Q: What does PET-OMat-S+D3(BJ) (machine-learned potential) give for In2Ga3Sb5 [I-4m2] (remark: without LO-TO splitting)?
A: The top optical phonon is 215 cm⁻¹.

Q: What does PBEsol give for In2GaAlS6 [R3]?
A: The hole mass (harmonic mean over directions) is 0.652 m_e.

Q: What does PET-OMAD-S (machine-learned potential) give for MgCdTe2 [P4/mmm] (uniaxial strain ε = -0.5% along [001])?
A: The lowest optical phonon at the zone centre (negative if imaginary) is 25.29 cm⁻¹.

Q: What does PBEsol give for LiGa2 [P6/mmm]?
A: The density is 4.807 g/cm³, the lattice constant c is 3.101 Å and the mean distance from the Li site to its 12 nearest neighbours is 2.946 Å.

Q: What does LDA give for Mg (magnesium) [Im-3m] (remark: doubtful: it includes the strain energy of another functional's geometry)?
A: The energy relative to the P63/mmc structure is 16.46 meV/atom.

Task: estimate the PBE result for MgZn3SnO6 [R3m] (+1% uniaxial strain along [1-100]).
Answer: energy relative to the unstrained cell 0.410 meV/atom and uniaxial stress, positive in tension 1.144 GPa

Task: estimate the PBEsol result for NaLi7O4 [Cm] (biaxially strained by -0.5% in the (010) plane).
Answer: longest distance from O to its first shell of neighbours 2.241 Å and strain normal to the (010) plane 0.287 %

Measurements on ZnS (P63mc) find a band gap of 3.83 eV (8H).
Q: What does HSE06@PBE give for 8H-zinc sulfide?
A: The calculated smallest direct gap is 3.426 eV.

Q: What does PBE give for SrLuCuS3 [Cmcm] (biaxially strained by -1.5% in the (001) plane)?
A: The energy relative to the unstrained cell is 4.540 meV/atom and the mean in-plane stress, positive in tension is -2.166 GPa.

Q: What does PBEsol give for TaC (tantalum carbide) [F-43m]?
A: The density of states within about 0.2 eV of the Fermi level is 0.362 states/eV per atom and the mean Fermi velocity is 6.925 10⁵ m/s.

Experiment gives MnSnO3 (R-3) a volume of 12.02 Å³/atom (diffraction).
Task: estimate the rigid-ion Morse (force field) result for LiNbO3-type manganese metastannate.
Answer: volume 11.8 Å³ per atom

Q: What does SevenNet-l3i5 (machine-learned potential) give for BiOF (bismuth oxyfluoride) [R-3m] (biaxially strained by -1.2% in the (0001) plane)?
A: The energy relative to the unstrained cell is 1.986 meV/atom and the mean in-plane stress, positive in tension is -1.665 GPa.

Q: What does PBE give for BaYO3 [Imma]?
A: The volume is 17.1 Å³ per atom.

Task: estimate the HSE06@PBE result for AlAsO4 [I-4] (+0.8% biaxial strain in the (001) plane).
Answer: calculated band gap 6.36 eV

Q: What does r²SCAN give for MnFe2Ni9 [Cmmm] (remark: doubtful: it includes the strain energy of another functional's geometry)?
A: The energy of formation is -0.16 eV per atom.

Q: What does r²SCAN give for SnSi5 [P3m1]?
A: The bulk modulus is 83 GPa.

Task: estimate the MACE-MPA-0 (machine-learned potential) result for HfZr3Ti2N6 [Amm2] (biaxially strained by -3% in the (001) plane).
Answer: volume 11.0 Å³ per atom

Q: What does PBEsol give for In2Al2AsSb3 [Pmm2] (-0.8% biaxial strain in the (100) plane) (remark: without LO-TO splitting)?
A: The top optical phonon is 325 cm⁻¹.

Q: What does RPBE+D3 give for BeCe2As2Te [P-6m2] (at a pressure of 3 GPa) (remark: doubtful)?
A: The density of states within about 0.2 eV of the Fermi level is 1.876 states/eV per atom and the spin polarisation near the Fermi level is 95.69 %.

Q: What does r²SCAN give for L12 Pt3Ni?
A: The density of states within about 0.4 eV of the Fermi level is 1.193 states/eV per atom and the largest spin moment on one atom is 1.100 μB.

Q: What does PBE give for alpha-tungsten diphosphide (uniaxial strain ε = +3% along [001])?
A: The density of states within about 0.2 eV of the Fermi level is 0.259 states/eV per atom, the energy relative to the unstrained cell is 11.77 meV/atom and the uniaxial stress, positive in tension is 8.549 GPa.

As measured, Si3N4 (amorphous) at ambient pressure has a band gap of 5.0 eV (approximate value).
Q: What does HSE06@PBE give for beta-Si3N4 [P63/m] (at 4 GPa)?
A: The calculated band gap is 5.84 eV.

As measured, unstrained SiC (2H, P63mc) has a band gap of 3.2 eV.
Task: estimate the GW (G₀W₀@PBE) result for 2H-silicon carbide [P63mc] ([0001]–[1-100] shear strain: +3.38%).
Answer: calculated band gap 3.04 eV

Q: What does r²SCAN give for BeCd4Zn3Te8 [Pm]?
A: The mean electron mass is 0.14 electron masses.